First-principles data

PW91 gives Pt3PdGeSi3 (Pm) a computed bandgap energy of 0.0 eV. rSCAN gives NbMoAl6 (Cmmm) (remark: doubtful: it includes the strain energy of another functional's geometry) a formation energy from the elements of -0.4 eV/atom. In the lab, unstrained Sr3Ru2O7 (I4/mmm) shows a volume of 12.96 Å³/atom (diffraction). SevenNet-0 (machine-learned potential) gives Sr3Ru2O7 (I4/mmm) (-4.5% uniaxial strain along [110]) a volume per atom of 13 Å³/atom. r2SCAN+D4 predicts that Bi5Sb3 (R3m) (-1.6% uniaxial strain along [11-20]) has a volume per atom of 34 Å³/atom. DFT (LDA) predicts that Sn2S3Se (Cm) (at 3 GPa) has a computed lowest direct band-gap energy E_dir of 0.681 eV. PBE+U predicts that NaAuCo2O3 (P2_12_12_1) has a lattice parameter a of 6.088 Å, a length of lattice vector b of 6.392 Å and a lattice parameter c of 10.17 Å. In experiments on AlSb (F-43m), the volume is 28.86 Å³/atom (diffraction). AM05 predicts that AlSb has a volume per atom of 30 Å³/atom. PET-OMat-S (machine-learned potential) gives NdLaAl2Si2 (Imm2) a formation energy from the elements of -0.7 eV/atom.